- trigonal ordered WS1.5Se0.5 (P3m1, #156), +1% biaxial strain in the (0001) plane, other dimensions held: LDA (VWN) calculated min. direct gap 1.299 eV
- orthorhombic Al1 B3 P4 (Imm2, #44): PBE+D3(BJ) formation enthalpy 0.24 eV atom⁻¹
- L12 PdAu3: GGA-PBE B_0 148 GPa
- cubic Nb1 O3 Rb1 (Pm-3m, #221), on the lattice of KNbO3: GGA-PBEsol Poisson's ratio (Voigt–Reuss–Hill average) 0.244, aggregate compressional wave velocity V_P 8.119 km s⁻¹, speed of sound (shear waves, polycrystal) 4.721 km s⁻¹, θ_D from elastic constants 669.0 K
- Zr3N4 (Fd-3m): MACE-MPA-0 (machine-learned potential) formation enthalpy -1.49 eV atom⁻¹
- tetragonal Al4 Co1 (I4/m, #87), +1.6% uniaxial strain along [001]: GGA-PBE near-Fermi-level density of states (DOS, window half-width ≈ 0.2 eV) 0.464 states/eV per atom
- tetragonal Cu1 Li1 O1 (I4/mmm, #139), +1.12% shear strain between [110] and [001]: GGA-PBE (remark: doubtful) electron effective mass 0.68 m_0
- Ca2CdGeO5 (Pmm2): GGA-PBE calculated min. direct gap 1.831 eV
- rutile HfO2: SevenNet-l3i5+D3(BJ) (machine-learned potential) B_0 221 GPa [observed: HfO2 (PbCl2 type, Pnma): bulk modulus 340 GPa]
- LiIn (Fd-3m): GGA-PBE V/N 20.3 Å3/atom [observed: volume 19.53 Å³/atom (diffraction)]
- trigonal Ge2 Si2 Sr1 (P-3m1, #164): MACE-MPA-0 (machine-learned potential) formation enthalpy -0.12 eV atom⁻¹
- TaVSe5 (Pm), +2% biaxial strain in the (001) plane: PBE+D3(BJ) (remark: doubtful: the gap is so narrow that the bands may be inverted) electron effective mass 1.74 m_0
- monoclinic Ir1 Pd3 Si4 (Pm, #6), +3% uniaxial strain along [001], other dimensions held: GGA-PBE near-Fermi-level density of states (DOS, window half-width ≈ 0.2 eV) 0.256 states/eV per atom, strain energy per atom 10.36 meV/atom, σ (uniaxial, tension positive) 7.193 GPa
- rhombohedral ordered Mg0.5Zn0.5HfO3 (R3, #146): SevenNet-l3i5 (machine-learned potential) (remark: without LO-TO splitting) highest optical phonon frequency at Γ 635 cm-1
- cubic Ge1 Ni2 Ru1 (Fm-3m, #225), on the lattice of RuNi2Cd: GGA-PBE net spin moment 0.36 μB/atom
- monoclinic Br1 Ta2 (C2/m, #12), on the lattice of Ta2Cl: GGA-PBEsol near-Fermi-level density of states (DOS, window half-width ≈ 0.2 eV) 0.606 states/eV per atom, average v_F 4.514 10⁵ m/s